First-principles data

[RPBE] TaVSe₅ (space group I4mm): DOS within ~0.2 eV of EF = 0.616 states/eV per atom, spin polarization around the Fermi energy = 14.31 %, largest on-site spin moment = 0.474 μB
[LAK] LaBiFe₂O₆ (space group R32), at 7.5 GPa: net magnetization = 0.9 μB/atom
[mBJ] Mg₄GeSiO₈ (space group P3m1): calculated Eg^dir = 6.387 eV
[DFT-PBEsol] AlN (space group P6₃/mmc), +1.5% uniaxial strain along [11-20], other dimensions held: lowest zone-center optical phonon frequency (negative if imaginary) = 169.4 cm⁻¹
[DFT-PBEsol] HgAs₂O₆ (space group P3̄1m): elastic stiffness constant C33 = 153.9 GPa, elastic stiffness constant C44 = 17.39 GPa, VRH Poisson's ratio = 0.362, vL (polycrystal) = 5.241 km s⁻¹, polycrystalline transverse sound velocity = 2.436 km s⁻¹, elastic-constant Debye temperature TD = 360.7 K
[DFT-PBE] AgAlSSe (space group R3m), +1.5% biaxial strain in the (0001) plane: E_strain = 2.850 meV per atom, average in-plane stress (σxx + σyy)/2 (tensile > 0) = 1.324 GPa
[DFT-PBEsol] GaIn₆P₇ (space group R3m), -0.8% biaxial strain in the (0001) plane: calculated bandgap = 0.5 eV
[r2SCAN+D3(BJ)] WSnS4 (space group P-6m2): ΔHf = -0.5 eV/atom
[revPBE+D3(BJ)] RbLi₆BiO₆ (space group R3̄m): average electron effective mass = 0.49 m_e
[DFT-PBE] Cu₂InGaO₄ (space group P3̄m1): ΔHf = -1.1 eV/atom
[DFT (LDA)] Pb2TiSnO6 (space group P4/mmm): ΔHf = -2.3 eV/atom
[DFT-PBE] HgMnAl₄Se₈ (space group F4̄3m) (remark: not the ground state): net magnetization = 0.4 μB/atom
[DFT-PBE] Ga₂AlAs₃ (space group I4̄m2), +3% uniaxial strain along [110], other dimensions held: average nearest-neighbor distance ⟨dNN⟩ = 2.509 Å, shortest Al–X distance (X in the first shell) = 2.505 Å, maximum first-shell bond length around aluminum = 2.505 Å
[DFT-PBE] TbNi₅Sn (space group P6₃/mmc) (remark: 4f levels left out): calculated Eg sampled on the k-grid (possibly larger than the full-zone gap, set to 0 when less than 0.1 eV) = 0.00 eV
[PET-OMat-S (machine-learned potential)] MgZn₃S₄ (space group P3m1), +1.5% biaxial strain in the (0001) plane: E_strain = 3.645 meV per atom, average in-plane stress (σxx + σyy)/2 (tensile > 0) = 1.842 GPa
[DFT-PBEsol] Mn₂NiCuSb₂ (space group R3m), -1.6% uniaxial strain along [0001]: V/N = 17 A^3/atom
[PBE+D3(BJ)] MoSTe (space group P-3m1): cell parameter a = 3.319 Å, unit-cell edge length c = 12.94 Å, density = 6.880 g/cm^3, average nearest-neighbor distance ⟨dNN⟩ = 2.515 Å, shortest Mo–X distance (X in the first shell) = 2.420 Å, maximum first-shell bond length around molybdenum = 2.707 Å
[DFT-PBE] Ge₅SiN₈ (space group Pm), -3.6% biaxial strain in the (001) plane, other dimensions held: calculated bandgap = 3.2 eV
[MACE-MPA-0 (machine-learned potential)] BiRuO₃ (space group R3m): Voigt–Reuss–Hill shear modulus = 42.71 GPa, polycrystalline Young's modulus (Hill) = 114.3 GPa, elastic stiffness constant C11 = 179.8 GPa, elastic stiffness constant C12 = 97.81 GPa, elastic stiffness constant C13 = 85.44 GPa, elastic stiffness constant C33 = 163.1 GPa
[DFT-PBEsol] BaSrZrGeO6 (space group F-43m): ΔHf = -2.9 eV/atom
[PET-OMat-S (machine-learned potential)] Cs₄PbSnSe₆ (space group Cm), +2% biaxial strain in the (001) plane: E_strain = 1.782 meV per atom, average in-plane stress (σxx + σyy)/2 (tensile > 0) = 0.315 GPa
[DFT-PBEsol] cubic perovskite BaZrO₃, -2% uniaxial strain along [111]: cell parameter a = 4.171 Å, density = 6.333 g/cm^3, average nearest-neighbor distance ⟨dNN⟩ = 2.253 Å, shortest Ba–X distance (X in the first shell) = 2.924 Å, maximum first-shell bond length around barium = 2.974 Å, ⟨ε⊥⟩ = 0.557 %; vs observed: unstrained BaZrO3 (cubic perovskite, Pm-3m): a = 4.193 Å; unstrained BaZrO3 (cubic, Pm-3m): density = 6.26 g/cm³ (theoretical density)
[PBE0@PBE] AlGa₂N₃ (space group Cc), -0.5% uniaxial strain along [100]: calculated bandgap = 4.5 eV; vs observed: AlGa2N3 (alloy, P63mc): band gap = 4.09 eV (film, photoluminescence peak)
[DFT-PBEsol] Cd₆SeS₂Te₃ (space group P31m): cell parameter a = 7.585 Å, unit-cell edge length c = 7.180 Å, density = 5.572 g/cm^3, average nearest-neighbor distance ⟨dNN⟩ = 2.614 Å